Computed values

alpha-Cu2P2O7 in C2/c by r2SCAN -> electron density of states mass 18 m_e, effective density of conduction states at 300 K 1.9e+21 per cm³, distance to the next conduction band of its spin 0.00 eV, hole mass 13 m_e, hole density of states mass 13 m_e, effective density of valence states at 300 K 1.2e+21 per cm³
orthorhombic lanthanum magnesium oxide La3MgO in Cmmm by r2SCAN+rVV10 -> electrons per atom (filled shells, La 5d) 2.2, band centre from the Fermi level (filled shells, La 5d) -1.24 eV, electrons per atom (filled shells, La 4f) 0.1, band centre from the Fermi level (filled shells, La 4f) -1.90 eV, electrons per atom (filled shells, O 2p) 4.7, band centre from the Fermi level (filled shells, O 2p) -5.27 eV
TbMn4Al8 in I4/mmm by r2SCAN -> states at the Fermi level 0.30 per eV per atom
monoclinic lanthanum titanium nitride La2TiN3 in C2/c by r2SCAN -> volume 16.1 Å³/atom
Sr3Au2In9 in Immm by r2SCAN -> mean Bader basin volume (Sr) 20.5 Å³, mean Bader basin volume (Au) 28.2 Å³, mean Bader basin volume (In) 27.8 Å³
cubic neodymium indium carbide Nd3InC in Pm-3m by r2SCAN -> interband ε2 (3 eV) 12, interband ε2 (5 eV) 5.4
tetragonal strontium palladium zinc silicide Sr2PdZn4Si3 in P-4m2 by r2SCAN -> reflectance (450 nm) 56 %, reflectance (550 nm) 49 %, reflectance (633 nm) 47 %, reflectance (650 nm) 45 %
monoclinic Pa-Ru-Zn compound PaRuZn2 in P2_1/m by r2SCAN -> interband ε2 (3 eV) 18, interband ε2 (5 eV) 11
trigonal Ge2 O6 Pb1 in P-31m by r2SCAN -> electron density of states mass 0.15 m_e, effective density of conduction states at 300 K 1.4e+18 per cm³, hole mass 3.9 m_e, hole density of states mass 14 m_e, effective density of valence states at 300 K 1.3e+21 per cm³, distance to the next valence band 0.00 eV
tetragonal barium bismuth oxide Ba5Bi2O2 in P4/mmm by r2SCAN+rVV10 -> electron mass (in the ab plane) 0.48 m_e, electron mass (along c) 0.13 m_e
tetragonal Rh-Hf-In compound Rh2HfIn in P4/mmm by r2SCAN -> plasma frequency 4.39 eV, rms Fermi velocity 5.61 ×10⁵ m/s, resistivity times mean free path 14.8 ×10⁻¹⁶ Ω m², lowest plasma frequency 1.72 eV, highest plasma frequency 5.24 eV, resistivity times mean free path along best axis 10.4 ×10⁻¹⁶ Ω m²
CsFeIrO6 in P312 by r2SCAN+U -> electrons per atom (filled shells, Cs 5p) 6.0, band centre from the Fermi level (filled shells, Cs 5p) -6.35 eV, electrons per atom (filled shells, Fe 3d) 5.6, band centre from the Fermi level (filled shells, Fe 3d) -5.69 eV, electrons per atom (filled shells, Ir 5d) 5.7, band centre from the Fermi level (filled shells, Ir 5d) -6.32 eV
hexagonal Sr-Zn-In compound Sr2Zn3In6 in P-62m by r2SCAN -> nearest neighbours (Zn–In) 2.68 Å, nearest neighbours (Sr–In) 3.46 Å
monoclinic strontium chromium neptunium sulfide Sr2CrNpS6 in P2_1/c, 237Np Mössbauer spectrum by r2SCAN -> isomer shift against NpAl2 (Np) -19 mm/s
rhombohedral C1 Hf2 Te1 in R3m by r2SCAN -> nearest neighbours (Hf–C) 2.30 Å, nearest neighbours (Hf–Te) 2.92 Å
B20 PtAl by r2SCAN -> interband ε2 (0.5 eV) 6.8, interband ε2 (0.75 eV) 6.6, interband ε2 (1 eV) 17, interband ε2 (1.25 eV) 52, interband ε2 (1.5 eV) 47, interband ε2 (2 eV) 18
tetragonal Rh-Zn compound RhZn8 in I4/mmm by r2SCAN -> shear modulus 35.5 GPa, Young's modulus 96.7 GPa, Poisson ratio 0.36, density 8.40 g/cm³, hydrostatic bulk modulus 115 GPa, universal anisotropy index 2.7
orthorhombic Pd-In-Ga compound PdInGa in Pnma by r2SCAN -> width of hyperbolic range 0.00 eV, mean interband ε2 from 800 to 2500 nm 56
orthorhombic calcium thioaluminate in Cccm by r2SCAN -> calculated band gap 4.11 eV; vs experiment: CaAl2S4 (Fddd): optical gap = 4.83 eV (at 13 K, by optical absorption, on a single crystal)
monoclinic Fe2 P3 Se1 in Pm by r2SCAN -> energy of formation -0.34 eV/atom
TlCe2CuS4 in Cmcm by r2SCAN -> sizes of spin moments (with spin-orbit coupling, Ce) 0.98 μB
hexagonal Dy-Cu-Ga compound DyCu3Ga2 in P6/mmm by r2SCAN -> mean Bader charge (Dy) 1.58 e, mean Bader charge (Cu) -0.44 e, mean Bader charge (Ga) -0.12 e
CuPtAsS2 in Cmc21 by r2SCAN -> bulk over shear modulus 2.27, longitudinal sound speed 5.01 km/s, transverse sound speed 2.64 km/s, mean sound speed 2.95 km/s, Debye temperature 338 K, minimum lattice thermal conductivity 0.85 W/(m K)
triclinic rubidium cerium tin bromide RbCeSn2Br8 in P-1 by r2SCAN+U -> mean Bader basin volume (Rb) 29.2 Å³, mean Bader basin volume (Ce) 21.5 Å³, mean Bader basin volume (Sn) 27.1 Å³, mean Bader basin volume (Br) 42.2 Å³